Calculated properties

sodium lithium tantalum sulfide (Na2LiTaS4) (#111), +2% uniaxial strain along [100] / hybrid DFT (HSE06) (remark: without LO-TO splitting) / top zone-centre optical mode: 444 cm-1
Rb2AsF5 (#107) / PET-MAD-S 1.6 (machine-learned potential) (remark: without LO-TO splitting) / top zone-centre optical mode: 601 cm-1
WZrS2Se2 (#156), -0.8% biaxial strain in the (0001) plane / rVV10 (remark: without LO-TO splitting) / top zone-centre optical mode: 369 cm-1
Sc3S2 (R-3m), +2.25% shear strain between [11-20] and [0001] / DFT-PBEsol (remark: without LO-TO splitting) / top zone-centre optical mode: 351 cm-1
Mg4BiSbN6 (#8) / DFT-PBEsol (remark: without LO-TO splitting) / top zone-centre optical mode: 701 cm-1
2H-vanadium(IV) sulfide / rVV10 (remark: without LO-TO splitting) / top zone-centre optical mode: 404 cm-1; vs experiment: VS2 (P-3m1): highest zone-centre phonon 390 cm⁻¹ (powder, 5 K, far-infrared absorption in a CsI pellet)
AlB2-type TiB2 (P6/mmm), +1.2% biaxial strain in the (10-10) plane / DFT (r2SCAN) (remark: without LO-TO splitting) / top zone-centre optical mode: 893 cm-1
magnesium selenide (MgSe2) (#166), +3.6% biaxial strain in the (0001) plane / DFT (LDA) (remark: without LO-TO splitting) / top zone-centre optical mode: 271 cm-1
Mg-Zr-Ni compound MgZrNi2 (#225), +0.75% shear strain between [001] and [110] / DFT (r2SCAN) (remark: without LO-TO splitting) / top zone-centre optical mode: 303 cm-1
Al5P4As (#44), at 8 GPa / DFT-PBEsol (remark: without LO-TO splitting) / top zone-centre optical mode: 487 cm-1
rubidium lithium phosphide (RbLi2P) (#166) / PBEsol+D3(BJ) (remark: without LO-TO splitting) / top zone-centre optical mode: 478 cm-1
cesium lanthanum sulfide (CsLaS2) (#194), on the lattice of CsTbS2 / DFT (r2SCAN) (remark: without LO-TO splitting) / top zone-centre optical mode: 305 cm-1
Cs2CdZnP2 (P-6m2) / DFT-PBEsol (remark: without LO-TO splitting) / top zone-centre optical mode: 319 cm-1
Al-La-Y compound AlLa2Y (#119) / HISS (remark: without LO-TO splitting) / top zone-centre optical mode: 170 cm-1
NiAs-type scandium monotelluride (#194), +1% biaxial strain in the (11-20) plane / DFT-PBEsol (remark: without LO-TO splitting) / top zone-centre optical mode: 224 cm-1
CuInSnTe3Se (#1) / DFT-PBEsol (remark: without LO-TO splitting) / top zone-centre optical mode: 201 cm-1